Simulation summary

orthorhombic YRe2SiC (space group #63)
functional: DFT (PBEsol)
average DOS within approximately ±0.2 eV of the Fermi level: 0.443 states/eV per atom

tetragonal ordered Mg0.5Cd0.25Zn0.25O (space group #123), P4mm-ordered, unlike-pair fraction 57%
functional: MACE-MPA-0 (machine-learned potential)
average volume per atom: 11.0 Å³/atom

trigonal GeBiSb3S7 (space group #156)
functional: rVV10
D_calc: 4.864 g/cm3
mean nearest-neighbor separation: 2.751 angstrom
a-axis length: 3.982 angstrom
cell parameter along the c axis: 21.66 angstrom
d_avg (S site to first-shell neighbours): 2.828 angstrom

hexagonal MoB2 (space group #194), at a pressure of 8 GPa
functional: PET-MAD-S 1.6 (machine-learned potential)
average volume per atom: 8.9 Å³/atom
experiment: MoB2 (P6/mmm) at ambient pressure: volume 8.14 Å³/atom (diffraction)

Li6CdCl8 (space group Fm-3m)
functional: SevenNet-0 (machine-learned potential)
E_form: -1.73 eV atom⁻¹

tetragonal Na2MnNiO4 (space group #119)
functional: PET-OMat-S (machine-learned potential)
elastic constant C44: 53.93 GPa

cubic ZrO2 (space group Fm-3m)
functional: r2SCAN meta-GGA
computed lowest direct bandgap: 4.271 eV
experiment: ZrO2 (monoclinic, P21/c): smallest direct gap 5.3 eV (electron energy loss spectroscopy)

monoclinic ordered Hf0.25Zr0.25Ti0.5O2 (space group #12)
functional: SevenNet-0 (machine-learned potential)
E_form: -3.13 eV atom⁻¹

monoclinic ordered Sn0.5Ge0.5Se0.125Te0.875 (space group #8), -0.75% isotropic strain within the (100) plane
functional: r2SCAN meta-GGA
maximum first-shell bond length around selenium: 3.354 angstrom
εzz (z normal to the (100) plane): 1.091 %

tetragonal AlPd6Au (space group #123)
functional: DFT (PBEsol)
average DOS within approximately ±0.2 eV of the Fermi level: 0.925 states/eV per atom

monoclinic Fe4CoPt2Ni (space group #8)
functional: DFT (PBEsol)
net spin moment: 1.70 μ_B/atom

hexagonal AuAg (space group #187)
functional: DFT-LDA
mean Fermi speed: 12.90 10⁵ m/s
polycrystalline shear modulus in the Voigt-Reuss-Hill approximation: 36.11 GPa
E_VRH: 100.7 GPa
Poisson's ratio (Voigt–Reuss–Hill average): 0.394
longitudinal sound speed in the polycrystalline material: 3.666 km/s
speed of sound (shear waves, polycrystal): 1.531 km/s

MoGeSi (space group I4mm)
functional: DFT-LDA
E_form: -0.39 eV atom⁻¹

tetragonal Tl2Na2PBr (space group #99)
functional: DFT (PBE)
remark: doubtful
mean high-frequency relative permittivity: 13.36
direction-averaged n(0): 3.655

cubic ordered InSb0.25P0.75 (space group #215), +1.5% isotropic strain within the (001) plane
functional: GFN1-xTB (tight binding)
E_strain: 2.252 meV/atom
mean biaxial stress (tension positive): 0.861 GPa

tetragonal Fe (space group #139)
functional: DFT (PBEsol)
average DOS within approximately ±0.4 eV of the Fermi level: 1.288 states/eV per atom
maximum local spin moment: 1.512 μ_B
experiment: Fe (fcc, Fm-3m): ordered moment 0.7 μB (for Fe, metastable fcc phase)

hexagonal ordered Mg0.5Zn0.5 (space group #187)
functional: DFT (PBEsol)
remark: doubtful: it includes the strain energy of another functional's geometry
energy relative to the P63/mmc phase: 83.88 meV/atom

rhombohedral IrRhCo2 (space group #166), +1.5% [0001]/[1-100] shear strain
functional: DFT (PBEsol)
average DOS within approximately ±0.2 eV of the Fermi level: 1.389 states/eV per atom
mean Fermi speed: 3.567 10⁵ m/s
spin polarization ratio near the Fermi energy: -17.39 %
maximum local spin moment: 1.743 μ_B
E_strain: 1.011 meV/atom
shear stress component: 1.780 GPa

Ta5Ge3 (space group I4/mcm), +2.4% biaxial strain in the (001) plane
functional: DFT (PBEsol)
average volume per atom: 16.8 Å³/atom

trigonal ordered Sc0.5Al0.5N (space group #156), constrained to the ScGaN2 lattice
functional: DFT (PBEsol)
mean nearest-neighbor separation: 1.964 angstrom
average distance from the Al site to its 4 nearest neighbors: 1.980 angstrom

rhombohedral ScSbSe2Te (space group #160), uniaxial [1-100] strain of +2.25%, laterally clamped
functional: PBE+D3(BJ)
remark: doubtful
CBM effective mass: 0.48 m₀

orthorhombic Pb3Si5 (space group #21)
functional: DFT (PBEsol)
average volume per atom: 21.4 Å³/atom

tetragonal Cr5B2Si (space group #140)
functional: DFT (PBE)
a-axis length: 5.589 angstrom
cell parameter along the c axis: 10.36 angstrom

CsGeI2Br (space group Pmmm)
functional: DFT (PBEsol)
lowest optical phonon frequency at Γ (imaginary shown as negative): -62.06 cm-1

orthorhombic RuPtPdNi (space group #47)
functional: DFT (PBEsol)
average DOS within approximately ±0.2 eV of the Fermi level: 1.493 states/eV per atom
mean Fermi speed: 3.028 10⁵ m/s

Ru2FeSi (space group Fm-3m)
functional: SevenNet-l3i5 (machine-learned potential)
remark: without LO-TO splitting
highest Γ-point phonon frequency: 222 cm-1

Mg2PBr, sheet
functional: WC
lowest optical phonon frequency at Γ (imaginary shown as negative): 55.70 cm-1

cubic SiSe2 (space group #205)
functional: DFT-LDA
average DOS within approximately ±0.4 eV of the Fermi level: 0.400 states/eV per atom
energy relative to the Ibam phase: 291.4 meV/atom

Mo (space group Im-3m), at 1.5 GPa
functional: DFT (PBE)
average DOS within approximately ±0.2 eV of the Fermi level: 0.633 states/eV per atom
mean Fermi speed: 7.852 10⁵ m/s
direction-averaged ωp: 8.599 eV
direction-averaged ρλ: 6.036 10⁻¹⁶ Ω m²
experiment: Mo (Im-3m): product of resistivity and mean free path 6.2 10⁻¹⁶ Ω m² (film, 295 K, by Fuchs' model, Fuchs-Sondheimer fit of resistivity against thickness); Mo (Im-3m) at ambient pressure: plasma energy 5.78 eV (from infrared Drude fit, optical)

trigonal Sc2GaN3 (space group #164), uniaxial strain ε = -1.6% along [11-20]
functional: PET-MAD-S 1.6 (machine-learned potential)
remark: without LO-TO splitting
highest Γ-point phonon frequency: 705 cm-1

orthorhombic AlB3N4 (space group #38), at a pressure of 2 GPa
functional: GFN1-xTB (tight binding)
CBM effective mass: 1.18 m₀

rhombohedral Li2TaAsO6 (space group #146)
functional: r2SCAN meta-GGA
average volume per atom: 9.5 Å³/atom